Simulation summary

We ran r2SCAN on Ga6PAs5 (P3m1) (+2.4% biaxial strain in the (10-10) plane) and found that its c lattice constant is 20.11 Å, its density is 4.930 g cm⁻³, its nearest-neighbor distance averaged over all atoms is 2.441 Å, its minimum first-shell coordination distance d_min of As is 2.449 Å, its maximum distance from As to its first-shell neighbors is 2.511 Å and its (10-10) out-of-plane strain is -1.167 %.
When Pb2ZrTiO6 (P4mm) (-3% biaxial strain in the (100) plane) is calculated with PBEsol, the c lattice constant is 4.136 Å, the density is 8.286 g cm⁻³, the nearest-neighbor distance averaged over all atoms is 2.035 Å, the minimum first-shell coordination distance d_min of Zr is 1.977 Å, the maximum distance from Zr to its first-shell neighbors is 2.159 Å and the (100) out-of-plane strain is 2.191 %.
When PtRhAl4 (P4/mmm) (+4.5% uniaxial strain along [100]) is calculated with PBEsol, the c lattice constant is 5.501 Å, the density is 6.411 g cm⁻³, the nearest-neighbor distance averaged over all atoms is 2.560 Å, the minimum first-shell coordination distance d_min of Pt is 2.553 Å, the maximum distance from Pt to its first-shell neighbors is 2.751 Å and the average strain perpendicular to the loading direction is -0.611 %.
Measurements on ScFe2 (P63/mmc) find a = 4.954, c = 8.104 Å (powder, energy-dispersive XRD at zero pressure). When C14 ScFe2 (P63/mmc) (no spin) is calculated with PBEsol (remark: doubtful), the c lattice constant is 7.954 Å.
When AlB3N4 (P-6m2) (at 1.5 GPa) is calculated with PBE+D3(BJ) (remark: doubtful), the c lattice constant is 12.85 Å and the volume change is -4.478 %.
In experiments on unstrained CdSnO3 (R-3), a = 5.453, c = 14.96 Å. In experiments on unstrained CdSnO3 (perovskite type, Pnma), the density is 7.615 g/cm³ (X-ray cell volume). When ilmenite CdSnO3 (R-3) (+3% biaxial strain in the (11-20) plane) is calculated with PBEsol, the c lattice constant is 15.44 Å, the density is 6.876 g cm⁻³, the nearest-neighbor distance averaged over all atoms is 2.103 Å, the minimum first-shell coordination distance d_min of Cd is 2.232 Å, the maximum distance from Cd to its first-shell neighbors is 2.554 Å and the (11-20) out-of-plane strain is -2.701 %.
We ran PBE on SiGe (P-6m2) (-1% biaxial strain in the (10-10) plane) and found that its c lattice constant is 6.456 Å, its density is 3.848 g cm⁻³, its nearest-neighbor distance averaged over all atoms is 2.388 Å, its minimum first-shell coordination distance d_min of Ge is 2.412 Å, its maximum distance from Ge to its first-shell neighbors is 2.481 Å and its (10-10) out-of-plane strain is 0.434 %.
When unstrained Sr2MoO4 (K2NiF4 type, tetragonal, I4/mmm) is measured, a = 3.917, c = 12.859 Å (powder X-ray diffraction). We ran PBEsol on layered perovskite Sr2MoO4 (I4/mmm) (+2.4% uniaxial strain along [100]) and found that its c lattice constant is 12.74 Å, its density is 5.688 g cm⁻³, its nearest-neighbor distance averaged over all atoms is 2.118 Å, its minimum first-shell coordination distance d_min of Mo is 1.933 Å, its maximum distance from Mo to its first-shell neighbors is 2.084 Å and its average strain perpendicular to the loading direction is -0.563 %.